Simulation summary

| Formula | Space group | Case | Theory | Remark | Result | measured |
|---|---|---|---|---|---|---|
| HfH₂Se₂ | C2/m | - | r²SCAN+D3(BJ) | doubtful | effective mass of electrons 0.50 m₀ | - |
| MnI₂ | C2/m | - | MS1 | - | magnetic moment per atom 0.00 μB per atom | - |
| scheelite-type CaMoO₄ | I4₁/a | +2% biaxial strain in the (001) plane | PBEsol | without LO-TO splitting | ω_max(Γ) 868 cm⁻¹ | unstrained CaMoO4 (I41/a): highest zone-centre phonon 877 cm⁻¹ (Raman spectroscopy) |
| Mn₂IrO₄ | Cmmm | - | MACE-MPA-0 (machine-learned potential) | doubtful: it relaxed to a cell whose proportions differ from the given one's by over 8% | volume per atom 12.8 Å³/atom | - |
| Nb₂Mn | I4/mmm | - | r²SCAN | - | volume per atom 15.6 Å³/atom | - |
| MoGa | I4₁/amd | - | rSCAN | doubtful: it includes the strain energy of another functional's geometry | formation energy 0.11 eV/atom | - |
| C4H10Br2CuN10 | P-1 | - | r²SCAN+D3(BJ) | - | volume per atom 10.6 Å³/atom | volume 11.06 Å³/atom (295 K, diffraction) |
| CdBe₃S₃Se | Pmm2 | - | PET-OMAD-S (machine-learned potential) | - | volume per atom 17.1 Å³/atom | - |
| AuPd₄ | Immm | - | r²SCAN | - | formation energy -0.03 eV/atom | - |
| CrPt₅ | P4/mmm | +1% biaxial strain in the (001) plane | LDA | - | density of electronic states g(E) within roughly 0.2 eV on either side of the Fermi level 1.316 states/eV per atom | - |
| WMo2Si2C5 | R3m | - | PET-OMAD-S (machine-learned potential) | without LO-TO splitting | ω_max(Γ) 762 cm⁻¹ | - |
| ThCr2Si2-type BaRh₂As₂ | - | - | rev-vdW-DF2 | doubtful: it includes the strain energy of another functional's geometry | formation energy -0.80 eV/atom | - |
| Mg₂LaSbO₆ | R3 | - | SevenNet-0 (machine-learned potential) | - | min. optical phonon freq. at Γ (imag. as negative) 122.0 cm⁻¹ | - |
| ordered Cd₀.₆Hg₀.₄Se | Imm2 | - | GW (G₀W₀@r²SCAN) | - | computed Eg^dir 0.541 eV | - |
| Co₂PdSe₄ | P1 | Cm order | HSE06 | - | density of electronic states g(E) within roughly 0.4 eV on either side of the Fermi level 0.274 states/eV per atom | - |
| GeSi5 | P3m1 | - | B3LYP | - | computed band-gap energy 1.60 eV | - |